Computed values

| formula | symmetry | expt. | method | remark | result |
|---|---|---|---|---|---|
| HfTi2GeO8 | Imm2 | - | hybrid DFT (HSE06) | - | computed lowest direct band-gap energy E_dir 3.257 eV |
| Pd5Sn | C2/m | - | LAK | doubtful: it includes the strain energy of another functional's geometry | formation energy -0.26 eV/atom |
| CsKZrF6 | P312 | - | DFT-PBEsol | - | Debye temperature from elastic constants 175.0 K |
| ordered NaSe0.25S0.75 | P3m1 | - | DFT-PBEsol | - | formation energy -0.83 eV/atom |
| BaSeI | Immm | - | hybrid DFT (HSE06) | - | computed energy band gap 3.15 eV |
| PtPbBiO6 | P312 | - | hybrid DFT (HSE06) | - | density of states N(E) averaged over approximately E_F ± 0.2 eV 0.277 states/eV per atom; G_Hill 53.12 GPa; modulus of elasticity (Hill average) 137.5 GPa; elastic constant C11 236.4 GPa; elastic constant C12 115.5 GPa; elastic constant C13 73.69 GPa |
| Mg2GeO4 | Imma | Mg2GeO4 (Fd-3m): highest zone-centre phonon = 777 cm⁻¹ (powder, Raman) | rigid-ion Morse (force field) | without LO-TO splitting | top zone-centre optical mode 887 cm⁻¹ |
| Ga4PAs2Sb | P-42m | - | DFT (r2SCAN) | - | bulk elastic modulus 70 GPa |